Simulation summary

Within PW91, NbW3 in Cmmm, No. 65 (+1.5% equibiaxial strain in (001)) is found to have a density of states within about 0.2 eV of the Fermi energy of 0.418 states/eV per atom, a ΔE vs. the undeformed cell of 10.06 meV/atom and an average in-plane stress (σ_xx + σ_yy)/2 (tensile > 0) of 6.246 GPa.
A freestanding sheet of ordered In0.75Ga0.25Se0.75S0.25 (both in-plane lattice constants changed by +2.4%) was studied in MACE-MPA-0 (machine-learned potential), where its ΔE vs. the undeformed cell equals 8.887 meV/atom and its mean in-plane 2D stress (positive = tensile) equals 1.614 N/m.
Within revPBE, MgSnP2 in P3m1, No. 156 (remark: doubtful) is found to have a G_VRH of 21.21 GPa, a modulus of elasticity (Hill average) of 55.41 GPa, a c11 of 84.05 GPa, a c12 of 43.13 GPa, a c13 of 23.44 GPa and a c33 of 83.22 GPa.
Within PET-OMat-S+D3(BJ) (machine-learned potential), hexagonal gadolinium sesquioxide is found to have an atomic volume of 14 Å^3/atom. Experiment gives Gd2O3 (Ia-3) a volume of 15.80 Å³/atom (293 K, diffraction).